Task: estimate the r2SCAN+rVV10 result for Cu3In2AlTe6 (I-42d).
Answer: V/N 28.9 Å^3/atom

Task: estimate the r2SCAN meta-GGA result for N-Nb2O5 (C2/m).
Answer: V/N 14.2 Å^3/atom
Experimentally, Nb2O5 (C2/c) has a volume of 11.91 Å³/atom (diffraction).

Q: What does r2SCAN meta-GGA give for tetragonal zinc cobalt selenide Zn3CoSe4 (I-42m)?
A: The V/N is 22.5 Å^3/atom.

Q: What does r2SCAN+rVV10 give for trigonal Nb3TeBrCl6 (P3m1)?
A: The V/N is 25.1 Å^3/atom.

Q: What does r2SCAN meta-GGA give for tetragonal scandium tantalum germanide ScTa4Ge3 (I4/mcm)?
A: The V/N is 16.9 Å^3/atom.

Task: estimate the r2SCAN meta-GGA result for Zr3C2Te (R-3m).
Answer: V/N 17.9 Å^3/atom

Task: estimate the r2SCAN meta-GGA result for Th4Ir3 (I-43d).
Answer: V/N 25.2 Å^3/atom

Task: estimate the r2SCAN meta-GGA result for monoclinic Fe-Pt-Al compound Fe2Pt3Al (P2/m).
Answer: V/N 14.0 Å^3/atom

Q: What does r2SCAN+rVV10 give for rhombohedral Sn2SbTe (R3m)?
A: The V/N is 32.9 Å^3/atom.

Q: What does r2SCAN+D4 give for orthorhombic SbOCl (Pnma)?
A: The V/N is 22.3 Å^3/atom.
Measurements on SbOCl (P21/c) find a volume of 22.66 Å³/atom (diffraction).

Task: estimate the r2SCAN meta-GGA result for SiB3 (Imma).
Answer: V/N 10.2 Å^3/atom

Q: What does r2SCAN meta-GGA give for La3YS6 (C2/m)?
A: The V/N is 29.8 Å^3/atom.

Task: estimate the r2SCAN+rVV10 result for Tl3AsSe3 (R3m).
Answer: V/N 29.7 Å^3/atom
As measured, it has a volume of 28.50 Å³/atom (diffraction).

Q: What does r2SCAN+rVV10 give for orthorhombic NbAgKCsS4 (Fdd2)?
A: The V/N is 29.6 Å^3/atom.

Task: estimate the r2SCAN meta-GGA result for tetragonal Na2Si2O5 (I-4).
Answer: V/N 15.7 Å^3/atom
When Na2Si2O5 (P21/c) is measured, the volume is 12.80 Å³/atom (diffraction).

Q: What does r2SCAN meta-GGA give for orthorhombic Sn3GeO8 (Cmmm)?
A: The V/N is 11.4 Å^3/atom.